First-principles data

When LaPdF6 [P-1] is calculated with r2SCAN, the K/μ is 1.91, the longitudinal speed of sound is 3.88 km/s, the speed of sound (transverse waves) is 2.16 km/s, the average sound speed v_avg is 2.40 km/s, the θ_Debye is 300 K and the minimum lattice thermal conductivity is 0.80 W m-1 K-1.
When orthorhombic HfGa2 [#74] is calculated with r2SCAN, the DOS at the Fermi level is 0.18 per eV per atom.
We ran r2SCAN shifted to the HSE06 gap on Li2CuHgCl6 [P1] and found that its static refractive index n(0) is 1.86, its high-frequency relative permittivity is 3.46, its real refractive index (589 nm) is 1.93, its long-wavelength Δn is 0.157, its double refraction for 589 nm light is 0.198 and its ν_d is 12.
We ran r2SCAN on orthorhombic Sr2Ir3As4 [#69] and found that its nearest-neighbour Ir–As distance is 2.45 Å and its nearest-neighbour Sr–As distance is 3.32 Å.
When RbMn(NO2)3 [R3] is calculated with r2SCAN+U, the volume is 13.0 Å³/atom.
When rhombohedral K4Dy3PuS8 [#166] is calculated with r2SCAN+rVV10, the E(VB) − E(VB−1) in the spin channel of the valence-band maximum is 0.06 eV and the energy offset to the valence-band maximum of the other spin channel is 1.45 eV.
When UPt4Ge12 [Im-3] is calculated with r2SCAN, the uranium 6d occupation number per atom is 2.4, the E_F-referenced center of mass of the occupied U 6d partial DOS is -3.30 eV, the uranium 5f occupation number per atom is 3.1, the E_F-referenced center of mass of the occupied U 5f partial DOS is -0.69 eV, the platinum 5d occupation number per atom is 8.9 and the E_F-referenced center of mass of the occupied Pt 5d partial DOS is -3.96 eV.
We ran HSE06 on Li6V5O12 [P1] and found that its calculated minimum vertical gap between the valence and conduction bands is 1.48 eV.
When CaMnO2 [Fd-3m] is calculated with r2SCAN+U, the K_0 is 135 GPa.
We ran HSE06 on V2O5 [Fdd2] and found that its calculated bandgap is 4.34 eV. In the lab, V2O5 (orthorhombic layered (Pmmn)) shows an optical gap of 2.3 eV (single crystal, 300 K, transmission EELS).
When danburite (CaSi2B2O8) is calculated with r2SCAN, the electron density-of-states effective mass is 0.54 mₑ, the effective density of states for electrons at T = 300 K is 1e+19 cm⁻³, the splitting between the lowest and second-lowest conduction bands is 0.69 eV, the effective mass of holes is 15 mₑ, the valence-band density-of-states effective mass is 16 mₑ and the effective density of states for holes at T = 300 K is 1.5e+21 cm⁻³.
When orthorhombic WIr2Zn2 [#65] is calculated with r2SCAN, the unscreened Drude plasma energy is 6.16 eV, the minimum unscreened plasma energy over polarizations is 5.35 eV, the ħω of the lowest plasmon is 14.15 eV, the plasmonic quality factor −ε_1/ε_2 at 633 nm is 0.03, the opaque-surface solar absorptance α_sol is 38 % and the visible light transmittance of a 10 nm film is 17 %.
We ran r2SCAN+rVV10 on tetragonal SrZn2Bi2 [#139] and found that its V_zz(Sr) is -0.56 ×10²¹ V/m², its asymmetry parameter of the electric field gradient at Sr is 0.00, its magnitude of the Sr quadrupole coupling constant is 4.10 MHz, its Sr NQR frequency ν_NQR (highest line) is 0.683 MHz, its V_zz(Zn) is -5.72 ×10²¹ V/m² and its asymmetry parameter of the electric field gradient at Zn is 0.00.
When Ba2Nb3WO12 [R-3m] is calculated with r2SCAN+U, the electron eff. mass (ab plane) is 1.1 mₑ and the electron effective mass along c is 0.58 mₑ.
We ran r2SCAN+rVV10 on rhombohedral Pt2SbTe [#160] and found that its Drude plasma frequency is 6.53 eV, its v_F,rms is 9.49 ×10⁵ m/s, its interconnect figure of merit ρλ is 11.4 ×10⁻¹⁶ Ω m², its smallest principal plasma frequency is 4.89 eV, its largest principal plasma frequency is 7.21 eV and its resistivity scaling figure of merit ρλ for the best axis is 9.49 ×10⁻¹⁶ Ω m².
When cubic La6Pt13Zn4 [#229] is calculated with r2SCAN, the calculated band gap with SOC is 0.00 eV.
We ran r2SCAN on monoclinic Na2U2ZrS6 [#12] and found that its DOS at the Fermi level is 0.12 per eV per atom.
We ran r2SCAN on Mg4Rh [Pbam] and found that its V_zz(Rh) is -2.54 ×10²¹ V/m² and its asymmetry parameter of the electric field gradient at Rh is 0.13.
When triclinic Cu3Nb2O8 [#2] is calculated with r2SCAN shifted to the HSE06 gap, the static refractive index n(0) is 2.18, the high-frequency relative permittivity is 4.74, the real refractive index (589 nm) is 2.25, the long-wavelength Δn is 0.209, the double refraction for 589 nm light is 0.239 and the ν_d is 20.
We ran r2SCAN with spin–orbit coupling on C26H20N2O4S4 [P-1] and found that its r2SCAN+SOC band gap is 1.22 eV.
When monoclinic K2AgU3Se8 [#8] is calculated with r2SCAN+rVV10, the calculated bandgap is 0.00 eV.
When PtCuGa4 [P4/mmm] is calculated with r2SCAN, the real part of the relative permittivity at 633 nm is -12 and the imaginary dielectric function ε_2(633 nm) is 12.
When triclinic SrFe2IrO6(O2) [#2] is calculated with HSE06, the size of the largest magnetic moment inside any iron atomic sphere is 3.85 μ_B and the size of the largest magnetic moment inside any iridium atomic sphere is 1.10 μ_B.
When hexagonal Ba3Te2O9 [#194] is calculated with r2SCAN, the barium 5p occupation number per atom is 5.9, the centroid of the occupied Ba 5p PDOS (E_VBM = 0) is -10.41 eV, the tellurium 5s occupation number per atom is 0.7, the centroid of the occupied Te 5s PDOS (E_VBM = 0) is -8.80 eV, the tellurium 5p occupation number per atom is 1.3 and the centroid of the occupied Te 5p PDOS (E_VBM = 0) is -4.71 eV.